CdCl2 (R-3m): calculated and measured properties

Lattice constant c: calculated: DFT (PBE) 20.18 Å; HSE06 hybrid DFT 19.63 Å; PBE+D3(BJ) 17.46 Å; PBE+D3 17.58 Å; r2SCAN+rVV10 17.45 Å; r2SCAN+D3 17.5 Å; DFT-LDA 17.01 Å; HSEsol 18.95 Å; LAK 17.46 Å; DFT (PBEsol) 18.75 Å; r2SCAN0 18.33 Å; r2SCAN meta-GGA 18.23 Å; PBE0 20.09 Å; vdW-DF-cx 17.85 Å | experiment: 17.457 Å (CdCl2 type); 17.46 Å (hexagonal); 17.489 Å (C19); 17.5 Å (C19)
Volume: calculated: PBE+D3(BJ) 25.01 Å³/atom; PET-OMat-S+D3(BJ) (machine-learned potential) 25.2 Å³/atom; DFT (PBE) 29.61 Å³/atom; r2SCAN+D4 25.09 Å³/atom; BEEF-vdW 27.49 Å³/atom; PBEsol+D3 23.45 Å³/atom; DFT-LDA 23.11 Å³/atom; PET-OMAD-S+D3(BJ) (machine-learned potential) 23.37 Å³/atom; revPBE+D3(BJ) 24.53 Å³/atom; PBEsol+D3(BJ) 23.17 Å³/atom; PBE0 29.13 Å³/atom; DFT (PBEsol) 26.32 Å³/atom; MACE-MPA-0+D3(BJ) (machine-learned potential) 24.74 Å³/atom; HSE06 hybrid DFT 28.45 Å³/atom | experiment: 24.94 Å³/atom (diffraction)
Cohesive energy: calculated: AFQMC, on the r2SCAN+rVV10 structure 2.61 eV/atom; diffusion Monte Carlo, on the r2SCAN+rVV10 structure 2.49 eV/atom; r2SCAN+rVV10 2.75 eV/atom; r2SCAN meta-GGA 2.58 eV/atom; RPA, on the r2SCAN+rVV10 structure 2.43 eV/atom | experiment: 2.53 eV per atom